First-principles data

optB88-vdW predicts that Ti3S4Se2 (space group P3m1) has a DOS within ~0.4 eV of E<sub>F</sub> of 0.273 states/eV per atom.

HSE06 predicts that BaCoO<sub>2</sub> (space group P3<sub>1</sub>21) has an a-axis length of 5.889 Å, a cell length c of 6.728 Å, a mass density of 5.626 g/cm³, a ⟨d<sub>NN</sub>⟩ of 2.117 Å and a shortest interatomic distance of 1.937 Å. Measurements on it find a = 5.85, c = 6.73 Å (diffraction).

LDA predicts that the (010) surface of Bi2Te2Se (space group P21/m) (6.5 Å film) (remark: doubtful: the cell's symmetry or starting geometry may have kept it from a lower structure) has a computed lowest direct bandgap of 0.450 eV. Experiment gives bulk Bi2Te2Se (R-3m) a band gap of 0.3 eV.

HSE06 predicts that the (100) surface of stannite Cu2CdSiTe4 (space group I-42m) (9.1 Å film) (remark: doubtful: the cells may differ in a second way, such as a distortion that only some of them made, so their differences needn't come from the stated change) has a computed lowest direct bandgap of 1.194 eV.